Computed values

We ran DFT-PBEsol on BaCa₃O₄ (C2/m, No. 12) ((010)-plane biaxial strain: -1.5%) and found that its lattice parameter a is 11.46 angstrom, its cell length b is 3.521 angstrom, its lattice parameter c is 6.092 angstrom, its ρ is 4.416 g/cm^3, its mean NN distance is 2.359 angstrom and its shortest Ba nearest-neighbour distance is 2.586 angstrom.
We ran PET-OMat-S (machine-learned potential) on Zr3Mo2N5 (R-3m) and found that its wavenumber of the lowest-lying optical phonon at the Brillouin zone centre (negative if imaginary) is 103.7 1/cm.
When a sheet of BiSbS₃ (+1.5% in-plane uniaxial strain perpendicular to the shortest lattice vector, other dimensions fixed) is calculated with DFT-PBE (remark: doubtful), the conduction band minimum below the vacuum level is 5.38 eV.
We ran PBE+D3(BJ) on Mo₂SSe₃ (P-3m1, No. 164) ((0001)-plane biaxial strain: -0.8%) and found that its lattice parameter a is 3.218 angstrom, its lattice parameter c is 25.23 angstrom, its ρ is 6.764 g/cm^3, its mean NN distance is 2.481 angstrom, its shortest Mo nearest-neighbour distance is 2.406 angstrom and its maximum distance from Mo to its first-shell neighbors is 2.524 angstrom.
Experimentally, SiO2 (P3221) has a band gap of 9.0 eV (quartz, approximate). We ran HSE06@PBE on α-quartz SiO2 (P3221) and found that its calculated E_gap is 7.67 eV.
When Sr (fcc, Fm-3m) is measured, the bulk modulus is 11.8 GPa (293 K, adiabatic). When Sr (Im-3m) is calculated with DFT (r2SCAN), the compression modulus is 10 GPa.
When GeBi4Te7 (P-3m1) is measured, the formation enthalpy is -191 kJ/mol (quantitative DTA). When GeBi₄Te₇ (P-3m1, No. 164) is calculated with DFT (LDA), the E_f is -0.20 eV atom⁻¹.
We ran DFT-PBEsol on Cs3ZnCl5 (I4/mcm) (-3% uniaxial strain along [110]) and found that its calculated minimum vertical band gap is 4.356 eV.
When BaCaSi4 (C2221) (+2.25% biaxial strain in the (010) plane, other dimensions held) is calculated with vdW-DF2, the electronic density of states near the Fermi level (within about 0.4 eV) is 0.211 states/eV per atom.
When RbO (Immm) is measured, the highest zone-centre phonon is 782 cm⁻¹ (powder, Raman). When RbO (Immm, No. 71) is calculated with DFT (r2SCAN) (remark: without LO-TO splitting), the maximum zone-center phonon frequency (no LO-TO splitting) is 833 1/cm.
We ran DFT-PBE on SrCu2N2 (P2/m) (+1.5% biaxial strain in the (010) plane) and found that its calculated E_gap is 0.00 eV.
When ZrTi₃Si₄ (Pm, No. 6) (-3.6% strain applied along the [100] axis) is calculated with LAK, the electronic density of states near the Fermi level (within about 0.2 eV) is 0.241 states/eV per atom.